Calculated properties

Formula; Space group; Case; Method; Remark; Result; experiment
ZrFe3Co2; Imm2; -; DFT (r2SCAN); -; total magnetic moment per atom 1.8 μB/atom; -
tetragonal Ag₂SI₄; I4/m, #87; -; MACE-MPA-0 (machine-learned potential); doubtful: it relaxed to a cell whose proportions differ from the given one's by over 8%; softest optical mode frequency at q = 0 (negative if unstable) 31.87 cm⁻¹; -
SrAgLaIn; P4mm; -; DFT-PBEsol; without LO-TO splitting; highest phonon wavenumber at q = 0 (without LO–TO splitting) 118 cm⁻¹; -
orthorhombic LaCo₃Pd₂; Cmmm, #65; [010] axis strained uniaxially by -3%; HISS; doubtful: the cells may be in different spin or electronic states, so their differences needn't come from the stated change; "density of states N(E) averaged over approximately EF ± 0.2 eV 0.394 states/eV per atom; spin polarization near EF -34.62 %; max. atomic spin moment ms 2.254 Bohr magnetons; energy difference ΔE with respect to the unstrained lattice 7.142 meV per atom; σ (uniaxial, tension positive) -1.577 GPa"; -
NbPtAl2; P4/mmm; +1.5% uniaxial strain along [001], other dimensions held; DFT (r2SCAN); -; calculated electronic band gap 0.0 eV; -
hexagonal KC; P6̄2m, #189; -; hybrid DFT (HSE06); -; calculated minimum direct band gap 4.915 eV; -
rhombohedral Mg₂AuZn₃; R3̄m, #166; -; PET-OMat-S (machine-learned potential); -; softest optical mode frequency at q = 0 (negative if unstable) 39.37 cm⁻¹; -
monoclinic Na₂LaBiSe₂S₂; P2/m, #10; -; r2SCAN+D4; doubtful: it includes the strain energy of another functional's geometry; formation energy -1.5 eV atom⁻¹; -
TaNbW2Mo8; P-1; +2.4% biaxial strain in the (100) plane, other dimensions held; DFT (r2SCAN); without LO-TO splitting; highest phonon wavenumber at q = 0 (without LO–TO splitting) 263 cm⁻¹; -
monoclinic Ag₂Al₂STeSe₂; C2, #5; -; DFT-PBEsol; -; bulk modulus K 60 GPa; -
tetragonal ScNb₄Cu; P4/mmm, #123; in the ScZr₄Cu lattice; MS0; -; density of states N(E) averaged over approximately EF ± 0.2 eV 1.536 states/eV per atom; -
hexagonal Zr₆Si₂Al; P6̄2m, #189; -; DFT-PBEsol; -; volume per atom 20 Å^3/atom; -
rhombohedral MgAl₂Se₄; R3̄m, #166; in the MgAl₂S₄ lattice; M05; -; calculated minimum direct band gap 4.063 eV; -
NaAlI4; I-4; -; DFT-PBEsol; -; volume per atom 45 Å^3/atom; NaAlI4 (Pnma): volume = 41.29 Å³/atom (diffraction)
cubic Ba₄Te₃S; Pm3̄m, #221; -; DFT (LDA); doubtful: it includes the strain energy of another functional's geometry; energy relative to the composition-weighted average of BaTe and BaS in their Fm3̄m forms 61.11 meV per atom; -
monoclinic Sn₂Ge₂S₂TeSe; Pm, #6; -; r2SCAN+rVV10; without LO-TO splitting; highest phonon wavenumber at q = 0 (without LO–TO splitting) 271 cm⁻¹; -
monoclinic RbKTl₂Br₄; P2/m, #10; -; r2SCAN+SOC; -; conduction-band effective mass 0.50 m₀; -
PbRhCl6; R-3m; on the lattice of BaRhCl6; MS0; -; total magnetic moment per atom 0.1 μB/atom; -
tetragonal ScRhPd₂; P4/mmm, #123; -; r2SCAN+rVV10; -; volume per atom 15 Å^3/atom; -
Cu3Au-type Pd₃Sn; -; (111) biaxial strain, ε = -1.5%; DFT (r2SCAN); -; softest optical mode frequency at q = 0 (negative if unstable) 103.8 cm⁻¹; -
orthorhombic VWMoSi₆; Fmm2, #42; -; r2SCAN+SOC; -; formation energy -0.4 eV atom⁻¹; -
rhombohedral Pb₄Zn₂SnTe₇; R3m, #160; -; MACE-MPA-0 (machine-learned potential); without LO-TO splitting; highest phonon wavenumber at q = 0 (without LO–TO splitting) 143 cm⁻¹; -
cubic TaNbMo₂; F4̄3m, #216; -; DFT-PBEsol; -; volume per atom 16 Å^3/atom; -
tetragonal CoNi₂Ga₃; P4/mmm, #123; -; PET-OMat-S (machine-learned potential); -; volume per atom 12 Å^3/atom; -
TaMoRuPt; Ama2; -; hybrid DFT (HSE06); -; calculated electronic band gap 0.0 eV; -
monoclinic Cs₂SrZn₂Se₄; C2/m, #12; -; PET-OMAD-S+D3(BJ) (machine-learned potential); -; volume per atom 28 Å^3/atom; -
rhombohedral Ca₂AuN; R3̄m, #166; -; DFT-PBEsol; doubtful; static dielectric constant κ 22; -
Si; Ia-3; +1% biaxial strain in the (110) plane; SCC-DFTB (tight binding); -; softest optical mode frequency at q = 0 (negative if unstable) 171.4 cm⁻¹; -
monoclinic Ba₂Cu₂HfSe₄S; Cm, #8; -; SOGGA; -; energy relative to the composition-weighted average of Ba₂Cu₂HfS₅ and Ba₂Cu₂HfSe₅ in their C2/m forms 7.802 meV per atom; -
monoclinic RhClBr₂; C2/m, #12; -; MACE-MPA-0+D3(BJ) (machine-learned potential); -; formation energy -0.8 eV atom⁻¹; -
orthorhombic LaAuOS; Cmme, #67; -; DFT (r2SCAN); -; formation energy -2.3 eV atom⁻¹; -
rhombohedral PdRuF₆; R3̄, #148; (0001) biaxial strain, ε = +0.5%; DFT-PBEsol; -; softest optical mode frequency at q = 0 (negative if unstable) 131.1 cm⁻¹; -